Simulation summary

Ag2CuF4 in Cmce, +1% biaxial strain in the (001) plane / HSE06 hybrid DFT / total magnetic moment per atom: 0.14 μB/atom
Zr4PtCu in #97, biaxially strained by +2% in the (100) plane / r2SCAN meta-GGA / average DOS within approximately ±0.2 eV of the Fermi level: 0.987 states/eV per atom / E_strained − E_unstrained: 5.839 meV atom⁻¹ / average in-plane normal stress (+ tensile, − compressive): 2.385 GPa
Sr2ScRuO6 in #123, P4/mmm atomic arrangement with 67% mixed pairs / r2SCAN meta-GGA / cell volume per atom: 12.7 A^3/atom
C3H3BrN2O3 in #11, biaxially strained by +1% in the (001) plane / HISS (remark: doubtful) / harmonic mean of the directional hole effective masses: 2.679 m_0
LiLuS2 in #166, biaxially strained by -3% in the (0001) plane / HSE06 hybrid DFT / computed minimum direct energy gap: 4.001 eV / harmonic mean of the directional hole effective masses: 0.504 m_0 / E_strained − E_unstrained: 17.19 meV atom⁻¹ / average in-plane normal stress (+ tensile, − compressive): -4.935 GPa
C30H18 in #14, pressure: 6 GPa / HSE06+D3 (remark: doubtful) / harmonic mean of the directional hole effective masses: 0.745 m_0
CrPt3Se8 in #12 / BEEF-vdW / average DOS within approximately ±0.4 eV of the Fermi level: 0.263 states/eV per atom / spin polarization around the Fermi energy: 15.61 % / highest spin magnetic moment among all atomic sites: 2.822 μ_B
Ag8Co in #139 / HSE12 (remark: not the ground state) / cell volume per atom: 17.3 A^3/atom
hcp Li in P63/mmc / MEAM (force field) / Voigt–Reuss–Hill shear modulus: 5.31 GPa / isotropic Young's modulus in the Voigt–Reuss–Hill (VRH) scheme: 14.12 GPa / Hill-averaged Poisson ratio: 0.329 / longitudinal acoustic velocity (polycrystalline average): 6.197 km s⁻¹ / polycrystalline transverse sound velocity: 3.130 km s⁻¹ / Debye temperature from elastic constants: 377.2 K [lab value: Debye temperature 355 K (hcp, calorimetric); Li (Im-3m): shear modulus 4.24 GPa, Young's modulus 10.7 GPa (298 K, Hill average of elastic constants measured by nanoindentation), Poisson's ratio 0.381 (acoustic pulse-echo), longitudinal speed of sound 6 km/s; Li (phase not stated): transverse speed of sound 2820 m/s (83 K)]
AlB5N6 in #156, pressure: 3 GPa / DFT (PBEsol) (remark: without LO-TO splitting) / highest optical phonon frequency at Γ: 1255 cm-1
SrYAgSe3 in Cmcm, +0.5% biaxial strain in the (100) plane / MACE-MPA-0 (machine-learned potential) / E_strained − E_unstrained: 0.326 meV atom⁻¹ / average in-plane normal stress (+ tensile, − compressive): 0.397 GPa
YAuPb in #194, in the YCuPb lattice / r2SCAN meta-GGA / average DOS within approximately ±0.2 eV of the Fermi level: 0.435 states/eV per atom